DFT results

Task: estimate the PBE result for lanthanum lead tin oxide (La2PbSnO6) [R-3].
Answer: wavenumber of the lowest-lying optical phonon at the Brillouin zone centre (negative if imaginary) 73.79 1/cm

Q: What does rSCAN give for Ga2Al3As5 [R3m] (remark: doubtful: it includes the strain energy of another functional's geometry)?
A: The E_f is -0.57 eV per atom.

Q: What does PBE give for lutetium iron chromium oxide (LuFeCrO4) [R3m]?
A: The density of states N(E) averaged over approximately E_F ± 0.2 eV is 0.593 states/eV per atom, the spin polarization near the Fermi level is -54.57 % and the maximum local spin moment is 3.704 μ_B.

Task: estimate the LDA result for NaH6SeO6F [R3].
Answer: orientationally averaged effective hole mass (harmonic average) 5.781 m₀

Q: What does PBE give for iron selenide (FeSe) [Fm-3m] (remark: not the ground state)?
A: The magnetization M is 1.62 μB/atom.

Q: What does EAM (force field) give for intermetallic W3Mo [P2/m]?
A: The mean atomic volume is 15.9 A^3/atom.

Task: estimate the PBEsol result for HFeSe2 [P-1].
Answer: density of states N(E) averaged over approximately E_F ± 0.4 eV 0.712 states/eV per atom and maximum local spin moment 0.591 μ_B

Task: estimate the PBE result for CuInSe2 [P-4m2] (at 2 GPa).
Answer: wavenumber of the lowest-lying optical phonon at the Brillouin zone centre (negative if imaginary) 47.18 1/cm

Task: estimate the PBE result for strontium chloride (SrCl2) [P42/mnm] (constrained to the CaCl2 lattice).
Answer: calculated band gap 5.77 eV
As measured, unstrained SrCl2 (Fm-3m) has a band gap of 7.5 eV (Cl K and L2).

Task: estimate the PBE result for sodium lanthanum ruthenium oxide (NaLaRu2O6) [I-42m] (+1.6% biaxial strain parallel to (001)).
Answer: mean atomic volume 12.2 A^3/atom

Task: estimate the r2SCAN result for lead zirconium tin selenide (Pb2ZrSnSe6) [Cm].
Answer: orientationally averaged effective hole mass (harmonic average) 1.058 m₀

Q: What does HSE06@PBE give for Li6O2ClI [P4/mmm]?
A: The calculated band gap is 5.86 eV.

Task: estimate the SCAN result for VGe2Sb [R3m] (remark: doubtful: it includes the strain energy of another functional's geometry).
Answer: E_f 0.20 eV per atom

Q: What does PBE give for manganese iron gallium germanide (Mn3Fe3GaGe) [P4mm] (+2.25% biaxial strain in (001), no Poisson relaxation)?
A: The spin polarization near the Fermi level is 14.67 %, the maximum local spin moment is 2.174 μ_B, the energy difference ΔE with respect to the unstrained lattice is 13.13 meV/atom and the ⟨σ_∥⟩ (tension positive) is 7.093 GPa.

Q: What does MACE-MPA-0 (machine-learned potential) give for Hg3S2Se [P-3m1]?
A: The E_f is 0.00 eV per atom.

Q: What does r2SCAN give for Ga4Sb2AsP [P-42m]?
A: The calculated band gap is 0.16 eV.